Q: What does r2SCAN+rVV10 give for hexagonal ScSrCs2Br6 in P-6m2?
A: The mean atomic volume is 36.2 Å^3/atom.

Task: estimate the DFT (PBE) result for orthorhombic Y2SrO4 in Cmcm.
Answer: mean atomic volume 15.1 Å^3/atom
In experiments on Y2SrO4 (Pnma), the volume is 14.58 Å³/atom (diffraction).